Calculated properties

Calculations on an interstitial silver atom in cubic W2ZrO8 in P2_13, no. 198 with the study of a defect (r²SCAN, against HSE06's band edges) yield a formation energy of the defect with the Fermi level at mid-gap, under growth conditions that favour it of 0.59 eV and a formation energy of interstitial Ag at mid-gap, referenced to elemental Ag of 0.59 eV.

With r2SCAN meta-GGA, we obtain for FeMn5 in Cmmm, no. 65 an average vacancy-set energy of 1.60 eV.

Calculations on GaBi3O6 in Cmc2_1, no. 36 with HSE06 hybrid DFT yield a theoretical E_gap of 3.8 eV.

Calculations on ThSi2-type GdSi2 with r2SCAN meta-GGA yield a net magnetic moment μ of 0.0 μB per atom.

With HSE06 hybrid DFT, we obtain for Sn2TiO4 in P4_2/mbc, no. 135 a theoretical minimum vertical gap between the valence and conduction bands of 2.09 eV, a theoretical fundamental gap including spin–orbit effects of 2.05 eV, a volumetric mass density of 5.38 g/cm3 and an E_hull (compound itself excluded from the hull) of 34 meV per atom. Experimentally, Sn2TiO4 (P42/mbc) has an optical gap of 1.5 eV (roughly, the onset of the photovoltage, at an unstated temperature, by surface photovoltage spectroscopy, on a powder).

With HSE06 hybrid DFT, we obtain for melilite-type MgBa2Ge2O7 a theoretical E_gap of 5.6 eV.

Calculations on CuGeAsTe in I2_12_12_1, no. 24 with HSE06 hybrid DFT yield a net magnetic moment μ of 0.0 μB per atom.

With r2SCAN meta-GGA, we obtain for a (100)-oriented surface of PtCaSi3 in I4mm, no. 107 (remark: on (100), S nearest to Ca, H to Si) a ΔE‡_diss(H2S*, r²SCAN) of 0.15 eV and a H2S dissociation TS energy (r2SCAN) of -0.407 eV.

With r2SCAN meta-GGA, we obtain for Ti4NbSiSb2 in I4/mcm a net magnetic moment μ of 0.0 μB per atom.

With r2SCAN meta-GGA, we obtain for HfBaSi3O9 in P-6c2, no. 188 a net magnetic moment μ of 0.0 μB per atom.

With HSE06 hybrid DFT, we obtain for HfAs2 in Pnma a theoretical E_gap of 0.0 eV.

With r²SCAN+rVV10, we obtain for Ag4TeSe5 in P-1, no. 2 a volumetric mass density of 6.57 g/cm3, an E_hull (compound itself excluded from the hull) of 54 meV per atom and an energy of cohesion of 2.91 eV atom⁻¹.